Relaxed structures from a DFT study of Sb on Zn's site in ZnO (P63mc)

They can include metastable forms, forms that only their symmetry keeps from distorting, and reference structures, such as a clean host or a free molecule. Many lattices were held, and may come from another functional.

A supercell with the defect (36 O, 1 Sb and 35 Zn atoms, charge +2, net moment 1 μB), relaxed in r2SCAN:
72
Lattice="9.7223 0 0 4.8612 8.4198 0 0 0 10.4402" pbc="T T T"
Zn 3.33 1.904 0.021
Zn 6.399 1.904 0.021
Sb 9.725 1.872 0.004
Zn 8.037 4.739 0.021
Zn 11.416 4.739 0.021
Zn 6.502 7.397 0.021
Zn 12.95 7.397 0.021
Zn 9.726 7.487 0.012
O 3.229 1.869 1.975
O 6.488 1.868 1.975
O 9.72 1.869 2.02
O 4.859 4.676 1.96
O 8.104 4.668 1.975
O 11.335 4.668 1.975
O 6.475 7.49 1.975
O 9.72 7.482 1.978
O 12.965 7.49 1.975
Zn 4.857 0.927 2.619
Zn 3.249 3.746 2.621
Zn 6.467 3.746 2.62
Zn 4.858 6.532 2.621
Zn 8.103 6.548 2.619
Zn 11.334 6.548 2.619
Zn 1.701 0.884 2.699
Zn 8.015 0.884 2.699
Zn 9.719 3.835 2.699
O 1.622 0.938 4.637
O 4.863 0.938 4.583
O 8.104 0.938 4.637
O 3.246 3.746 4.585
O 6.481 3.746 4.585
O 9.725 3.744 4.637
O 4.863 6.548 4.585
O 8.105 6.551 4.583
O 11.345 6.551 4.583
Zn 3.266 1.889 5.22
Zn 6.462 1.889 5.219
Zn 9.725 1.874 5.239
Zn 4.865 4.68 5.219
Zn 8.081 4.693 5.219
Zn 11.371 4.693 5.22
Zn 6.483 7.459 5.219
Zn 9.726 7.487 5.208
Zn 12.968 7.46 5.219
O 3.25 1.879 7.203
O 6.466 1.879 7.202
O 4.858 4.675 7.198
O 8.085 4.681 7.202
O 11.354 4.681 7.203
O 6.477 7.466 7.202
O 9.72 7.482 7.186
O 12.963 7.466 7.202
O 9.719 1.868 7.261
Zn 1.653 0.91 7.699
Zn 8.061 0.91 7.699
Zn 9.719 3.782 7.699
Zn 4.857 0.921 7.805
Zn 3.248 3.745 7.817
Zn 6.467 3.745 7.817
Zn 4.858 6.533 7.817
Zn 8.109 6.552 7.805
Zn 11.329 6.552 7.806
O 1.641 0.927 9.79
O 4.864 0.922 9.791
O 8.086 0.926 9.79
O 3.236 3.74 9.805
O 6.492 3.74 9.805
O 9.726 3.764 9.79
O 4.864 6.559 9.805
O 8.118 6.558 9.791
O 11.332 6.558 9.792
Zn 4.865 4.68 10.429

A supercell with the defect (96 O, 1 Sb and 95 Zn atoms, charge +2, net moment 1 μB), relaxed in r2SCAN:
192
Lattice="12.9631 0 0 6.4815 11.2264 0 0 0 15.6603" pbc="T T T"
Zn 3.356 1.906 0.024
Zn 9.608 1.906 0.024
Zn 11.256 4.76 0.025
Zn 14.672 4.76 0.024
Zn 12.964 7.501 0
Zn 8.129 10.174 0.024
Zn 17.798 10.174 0.024
Zn 11.358 10.283 -0.001
Zn 14.57 10.282 -0.001
O 3.232 1.872 1.978
O 6.481 1.872 1.967
O 9.729 1.872 1.978
O 12.963 1.871 1.981
O 4.856 4.674 1.966
O 8.106 4.675 1.966
O 11.344 4.67 1.979
O 14.581 4.669 1.978
O 6.481 7.489 1.966
O 9.72 7.483 1.967
O 12.963 7.478 1.975
O 16.205 7.483 1.967
O 8.096 10.296 1.978
O 11.338 10.293 1.975
O 14.587 10.293 1.975
O 17.829 10.296 1.978
Zn 4.877 0.93 2.623
Zn 8.084 0.93 2.623
Zn 3.253 3.749 2.637
Zn 6.481 3.745 2.607
Zn 9.708 3.749 2.637
Zn 4.864 6.546 2.607
Zn 8.098 6.546 2.607
Zn 11.337 6.564 2.623
Zn 14.587 6.564 2.623
Zn 6.48 9.339 2.637
Zn 9.733 9.342 2.623
Zn 16.191 9.342 2.623
Zn 12.962 9.354 2.609
Zn 1.704 0.886 2.695
Zn 11.257 0.886 2.695
Zn 12.962 3.838 2.695
O 1.615 0.94 4.625
O 4.856 0.939 4.59
O 8.108 0.939 4.59
O 11.349 0.94 4.625
O 3.237 3.74 4.6
O 6.482 3.742 4.58
O 9.727 3.74 4.6
O 12.964 3.736 4.625
O 4.862 6.55 4.58
O 8.103 6.55 4.58
O 11.343 6.543 4.59
O 14.584 6.543 4.59
O 6.482 9.361 4.6
O 9.717 9.359 4.59
O 12.964 9.356 4.582
O 16.21 9.359 4.59
Zn 6.482 1.875 5.222
Zn 4.868 4.682 5.221
Zn 8.097 4.682 5.221
Zn 6.482 7.479 5.221
Zn 9.72 7.483 5.222
Zn 12.964 7.487 5.222
Zn 16.208 7.483 5.222
Zn 11.346 10.29 5.222
Zn 14.582 10.29 5.222
Zn 3.253 1.877 5.254
Zn 9.712 1.877 5.254
Zn 12.964 1.872 5.283
Zn 11.333 4.685 5.254
Zn 14.595 4.685 5.254
Zn 8.104 10.279 5.254
Zn 17.824 10.279 5.254
O 3.237 1.869 7.224
O 6.481 1.872 7.196
O 9.725 1.87 7.224
O 12.963 1.871 7.25
O 4.861 4.678 7.195
O 8.101 4.678 7.195
O 11.345 4.675 7.224
O 14.58 4.675 7.224
O 6.481 7.484 7.196
O 9.721 7.484 7.196
O 12.962 7.484 7.196
O 16.204 7.484 7.196
O 8.101 10.295 7.224
O 11.342 10.291 7.195
O 14.583 10.291 7.196
O 17.824 10.295 7.224
Zn 4.867 0.931 7.827
Zn 8.094 0.932 7.827
Zn 3.248 3.746 7.833
Zn 6.481 3.743 7.824
Zn 9.713 3.747 7.833
Zn 4.861 6.548 7.824
Zn 8.1 6.548 7.824
Zn 11.341 6.556 7.827
Zn 14.582 6.556 7.827
Zn 6.481 9.346 7.834
Zn 9.728 9.351 7.827
Zn 12.962 9.355 7.82
Zn 16.197 9.351 7.827
Zn 1.625 0.932 7.863
Zn 11.337 0.933 7.863
Zn 12.962 3.748 7.863
O 4.866 0.933 9.808
O 8.098 0.933 9.808
O 3.247 3.746 9.815
O 6.482 3.743 9.804
O 9.717 3.746 9.815
O 4.862 6.549 9.804
O 8.103 6.549 9.804
O 11.344 6.555 9.808
O 14.584 6.554 9.808
O 6.482 9.349 9.816
O 9.728 9.354 9.808
O 12.964 9.356 9.8
O 16.2 9.354 9.808
O 1.622 0.935 9.857
O 11.342 0.936 9.856
O 12.964 3.744 9.856
Zn 3.264 1.879 10.421
Zn 6.483 1.876 10.423
Zn 9.701 1.88 10.421
Zn 12.964 1.872 10.439
Zn 4.871 4.683 10.429
Zn 8.094 4.684 10.429
Zn 11.325 4.693 10.42
Zn 14.602 4.693 10.42
Zn 6.483 7.475 10.429
Zn 9.72 7.483 10.424
Zn 12.964 7.491 10.423
Zn 16.208 7.483 10.423
Zn 8.107 10.268 10.42
Zn 11.349 10.289 10.423
Zn 14.579 10.289 10.422
Zn 17.821 10.268 10.42
O 3.257 1.88 12.42
O 6.481 1.876 12.409
O 9.705 1.88 12.421
O 4.865 4.68 12.415
O 8.096 4.68 12.415
O 11.325 4.687 12.42
O 14.599 4.687 12.42
O 6.481 7.477 12.415
O 9.717 7.481 12.409
O 12.963 7.485 12.408
O 16.208 7.481 12.409
O 8.102 10.27 12.42
O 11.344 10.29 12.408
O 14.581 10.289 12.408
O 17.824 10.27 12.42
O 12.962 1.87 12.496
Zn 1.665 0.908 12.917
Zn 11.297 0.908 12.917
Zn 12.962 3.794 12.917
Zn 4.879 0.926 13.023
Zn 8.082 0.926 13.023
Zn 6.481 3.742 13.032
Zn 3.258 3.751 13.03
Zn 9.704 3.751 13.031
Zn 4.861 6.547 13.032
Zn 8.101 6.548 13.032
Zn 11.341 6.568 13.023
Zn 14.585 6.568 13.023
Zn 6.481 9.333 13.031
Zn 9.739 9.343 13.023
Zn 16.186 9.343 13.023
Zn 12.963 9.355 13.03
O 1.654 0.915 15.019
O 4.872 0.921 15.011
O 8.091 0.921 15.011
O 11.309 0.915 15.019
O 3.236 3.739 15.023
O 6.482 3.736 15.019
O 9.728 3.739 15.024
O 12.963 3.782 15.019
O 4.856 6.552 15.019
O 8.108 6.552 15.019
O 11.35 6.566 15.011
O 14.577 6.565 15.011
O 6.482 9.361 15.024
O 9.741 9.352 15.012
O 12.963 9.355 15.015
O 16.186 9.352 15.011
Sb 12.963 1.871 15.632
Zn 4.879 4.688 15.649
Zn 8.085 4.688 15.65
Zn 6.482 7.464 15.65
Zn 6.482 1.87 15.651
Zn 9.723 7.484 15.651
Zn 16.204 7.484 15.651

A supercell with the defect (36 O, 1 Sb and 35 Zn atoms, charge +2, net moment 1 μB), relaxed in HSE06 with r2SCAN's correction to the forces for the k-mesh:
72
Lattice="9.7644 0 0 4.8822 8.4562 0 0 0 10.4873" pbc="T T T"
Zn 3.343 1.915 0.023
Zn 6.426 1.915 0.023
Zn 8.067 4.757 0.023
Zn 11.467 4.757 0.023
Zn 6.526 7.427 0.023
Zn 13.008 7.427 0.023
Zn 9.767 7.519 0.011
O 3.246 1.878 1.986
O 6.515 1.878 1.986
O 9.763 1.878 1.99
O 4.88 4.696 1.972
O 8.139 4.69 1.986
O 11.387 4.69 1.986
O 6.504 7.521 1.986
O 9.763 7.515 1.988
O 13.021 7.521 1.986
Zn 4.88 0.93 2.633
Zn 3.264 3.763 2.635
Zn 6.495 3.763 2.635
Zn 4.88 6.561 2.635
Zn 8.141 6.579 2.633
Zn 11.383 6.579 2.633
Zn 1.71 0.888 2.701
Zn 8.049 0.888 2.701
Zn 9.762 3.855 2.701
O 1.628 0.941 4.648
O 4.884 0.94 4.607
O 8.139 0.941 4.648
O 3.259 3.761 4.609
O 6.509 3.761 4.609
O 9.766 3.759 4.648
O 4.884 6.576 4.609
O 8.139 6.579 4.607
O 11.393 6.579 4.607
Zn 3.279 1.895 5.242
Zn 6.491 1.895 5.242
Zn 4.885 4.7 5.245
Zn 8.117 4.711 5.242
Zn 11.417 4.711 5.242
Zn 6.511 7.493 5.242
Zn 9.767 7.519 5.236
Zn 13.023 7.493 5.242
Zn 9.767 1.881 5.252
O 3.263 1.885 7.236
O 6.498 1.885 7.236
O 4.88 4.696 7.235
O 8.124 4.701 7.236
O 11.401 4.701 7.236
O 6.506 7.503 7.236
O 9.763 7.515 7.225
O 13.019 7.503 7.236
O 9.763 1.878 7.284
Zn 1.658 0.918 7.731
Zn 8.101 0.918 7.731
Zn 9.762 3.794 7.731
Zn 4.88 0.927 7.842
Zn 8.144 6.58 7.842
Zn 11.38 6.58 7.842
Zn 3.262 3.762 7.851
Zn 6.498 3.762 7.851
Zn 4.88 6.564 7.851
O 1.63 0.941 9.846
O 4.884 0.929 9.842
O 8.138 0.941 9.846
O 9.766 3.76 9.846
O 8.149 6.584 9.842
O 11.383 6.584 9.842
O 3.25 3.756 9.851
O 6.518 3.756 9.851
O 4.884 6.586 9.851
Sb 9.767 1.881 10.482
Zn 4.885 4.7 10.479

A supercell with the defect (36 O, 1 Sb and 35 Zn atoms, charge +2, net moment 1 μB), relaxed in PBEsol with r2SCAN's correction to the forces for the k-mesh:
72
Lattice="9.708 0 0 4.854 8.4074 0 0 0 10.449" pbc="T T T"
Zn 3.326 1.903 0.025
Zn 6.388 1.903 0.025
Zn 8.023 4.732 0.025
Zn 11.401 4.732 0.025
Zn 6.491 7.384 0.024
Zn 12.932 7.384 0.025
Zn 9.711 7.476 0.015
O 3.226 1.867 1.978
O 6.478 1.866 1.978
O 9.707 1.867 2.016
O 4.851 4.668 1.961
O 8.091 4.661 1.978
O 11.32 4.662 1.978
O 6.465 7.477 1.977
O 9.705 7.471 1.978
O 12.946 7.478 1.978
Zn 4.851 0.925 2.624
Zn 3.245 3.74 2.626
Zn 6.456 3.74 2.626
Zn 4.851 6.522 2.626
Zn 8.092 6.538 2.624
Zn 11.318 6.54 2.624
Zn 1.697 0.884 2.698
Zn 8.007 0.885 2.698
Zn 9.705 3.828 2.699
O 1.62 0.937 4.637
O 4.857 0.936 4.587
O 8.095 0.938 4.637
O 3.242 3.741 4.589
O 6.472 3.741 4.589
O 9.712 3.738 4.638
O 4.857 6.538 4.589
O 8.094 6.542 4.587
O 11.328 6.543 4.587
Zn 3.262 1.886 5.224
Zn 6.454 1.886 5.224
Zn 9.713 1.872 5.247
Zn 4.858 4.674 5.226
Zn 8.071 4.685 5.225
Zn 11.354 4.687 5.224
Zn 6.475 7.45 5.224
Zn 9.712 7.476 5.216
Zn 12.95 7.451 5.224
O 3.245 1.876 7.205
O 6.455 1.876 7.205
O 4.851 4.668 7.203
O 8.072 4.673 7.206
O 11.338 4.675 7.205
O 6.466 7.455 7.206
O 9.704 7.47 7.192
O 12.943 7.454 7.205
O 9.704 1.866 7.268
Zn 1.652 0.909 7.708
Zn 8.047 0.909 7.707
Zn 9.705 3.777 7.708
Zn 4.849 0.919 7.815
Zn 3.243 3.739 7.824
Zn 6.457 3.739 7.825
Zn 4.85 6.524 7.825
Zn 8.095 6.541 7.814
Zn 11.312 6.542 7.814
O 1.649 0.919 9.794
O 4.856 0.92 9.798
O 8.06 0.917 9.792
O 3.232 3.735 9.81
O 6.481 3.734 9.81
O 9.711 3.771 9.794
O 4.856 6.548 9.81
O 8.106 6.548 9.799
O 11.315 6.548 9.798
Sb 9.709 1.869 10.443
Zn 4.858 4.673 10.441
